| formula | space group | method | mean atomic volume [Å^3/atom] | experimental value |
|---|---|---|---|---|
| Sc4O3N | Pm-3m | r2SCAN | 11.0 | - |
| Sc2Mo7C9 | P-6m2, hexagonal | r2SCAN | 10.6 | - |
| LaWB4 | Pbam | HSE06 | 11.4 | - |
| half-Heusler LuNiBi | F-43m | r2SCAN | 21.4 | - |
| Al2GeTe | I-42d, tetragonal | r2SCANh | 26.6 | - |
| KGeH3 | Pnma, orthorhombic | r2SCAN | 16.6 | - |
| CaNpO4 | C2/m, monoclinic | r2SCAN+U | 12.8 | - |
| VOsSb3 | P-4c2, tetragonal | r2SCAN | 20.0 | - |
| Ac2BeO4 | Pnma, orthorhombic | r2SCAN | 13.7 | - |
| Sc2Ti2O7 | Fd-3m | r2SCAN | 10.7 | - |
| NaPbLaSn(P2S6)2 | P1, triclinic | SCAN | 23.1 | - |
| pyrite-type IrO2 | - | r2SCAN | 9.7 | IrO2 (P42/mnm): volume = 10.68 Å³/atom (diffraction) |